DFT results

Formula  Symmetry  Case  experimental value  Functional  Remark  Theoretical band gap [eV]
HgCu2SbS4  I-42m  -  -  WC  -  0.00
monoclinic Zn4Mg2S4TeSe  No. 8  -  -  LAK  -  1.80
tetragonal Co3Mn  No. 123  -  -  BLYP  -  0.00
hexagonal AlPd2Nb  No. 194  -  -  PBEsol  -  0.00
orthorhombic InS  No. 58  -  band gap = 1.9 eV (single crystal, 300 K, optical measurements)  HSE06  -  2.23
tetragonal AuTaZr2  No. 123  -  -  HSE06  -  0.00
galena (PbS)  -  -  band gap = 0.42 eV (300 K)  HSE06  -  0.80
trigonal BiGaBa  No. 156  -  -  HSE06  -  0.44
MnSeTe  -  sheet, two layers, parallel, Se over Te  -  HSE03  -  0.00
NdSeF  P4/nmm  -  -  r²SCAN0  doubtful  2.51
orthorhombic CdMgBeSSe2  No. 25  1/1 superlattice  -  GW (G0W0 from HSE06)  -  3.24
monoclinic Ga2InAlAs4  No. 7  2/2 superlattice  -  HSE06  -  1.16
tetragonal SnIn2AgSr  No. 107  -  -  HSE06  -  0.00
CdHgMg4S2Te3Se  Cm  2 + 2 superlattice  -  PBEsol  -  0.57
orthorhombic CuLiSr2P2  No. 25  2/2 superlattice  -  HSE12  -  0.81
monoclinic TiZrSeTe3  No. 6  -  -  LDA  -  0.00